{"formula": "Sr2SnS3F2", "sg": "#62", "xc": "hybrid DFT (HSE06)", "theoretical electronic band gap [eV]": 3.28, "experiment": "Sr2SnS3F2 (orthorhombic): band gap = 3.06 eV"}
{"formula": "YIG garnet", "xc": "DFT-LDA", "theoretical electronic band gap [eV]": 0.12, "experiment": "band gap = 3.0 eV"}
{"formula": "Na2CdSnS4", "sg": "#5", "case": "geometry: r2SCAN-rVV10", "xc": "LC-ωPBE", "theoretical electronic band gap [eV]": 7.91}
{"formula": "chalcopyrite zinc tin arsenide", "xc": "hybrid DFT (HSE06)", "theoretical electronic band gap [eV]": 0.67, "experiment": "band gap = 0.7 eV (polycrystal, thermal gap from Arrhenius slope of high-temperature conductivity)"}
{"formula": "magnesium antimonide (Mg3Sb2)", "sg": "#164", "xc": "r2SCAN0", "theoretical electronic band gap [eV]": 1.48, "experiment": "band gap = 0.82 eV (hexagonal)"}
{"formula": "InAlP2", "sg": "I-42d", "xc": "DFT (PBEsol)", "theoretical electronic band gap [eV]": 1.57, "experiment": "Al0.5In0.5P (alloy, F-43m): smallest direct gap = 2.69 eV (film, 5 K)"}
{"formula": "HgIn2Se4", "sg": "I-4", "xc": "DFT (PBEsol)", "theoretical electronic band gap [eV]": 0.50, "experiment": "band gap = 1.58 eV (experimental column of Table 2)"}
{"formula": "disilicon dinitride oxide (Si2ON2)", "sg": "#36", "xc": "B3LYP", "theoretical electronic band gap [eV]": 6.82}
{"formula": "monoclinic GeP", "sg": "C2/m", "xc": "optB88-vdW", "theoretical electronic band gap [eV]": 0.49, "experiment": "band gap = 0.9 eV"}
{"formula": "monazite lanthanum orthophosphate", "xc": "HSE06+D3", "theoretical electronic band gap [eV]": 7.64, "experiment": "band gap = 8.7 eV"}
{"formula": "silver orthoperiodate (Ag5IO6)", "sg": "#167", "case": "geometry: r2SCAN", "xc": "HISS", "theoretical electronic band gap [eV]": 1.83, "experiment": "band gap = 1.4 eV (optical)"}
{"formula": "Na2In2SiS6", "sg": "#9", "xc": "r2SCAN+D3", "theoretical electronic band gap [eV]": 2.85, "experiment": "band gap = 3.27 eV (monoclinic)"}
{"formula": "chalcopyrite zinc tin phosphide", "xc": "HSEsol", "theoretical electronic band gap [eV]": 1.74, "experiment": "band gap = 1.66 eV (298 K, direct)"}
{"formula": "Na2ZnGe2Se6", "sg": "#140", "case": "geometry: r2SCAN-rVV10", "xc": "evGW0", "theoretical electronic band gap [eV]": 2.97, "experiment": "Na2ZnGe2Se6 (tetragonal): band gap = 2.36 eV"}
{"formula": "1T-platinum(IV) sulfide", "sg": "#164", "xc": "PBE0", "remark": "it relaxed far from the starting structure", "theoretical electronic band gap [eV]": 3.02, "experiment": "band gap = 0.95 eV"}
{"formula": "ilmenite NaBiO3", "sg": "R-3", "case": "on the r2SCAN structure", "xc": "QSGW", "theoretical electronic band gap [eV]": 4.23, "experiment": "optical gap = 2.6 eV (at an unstated temperature)"}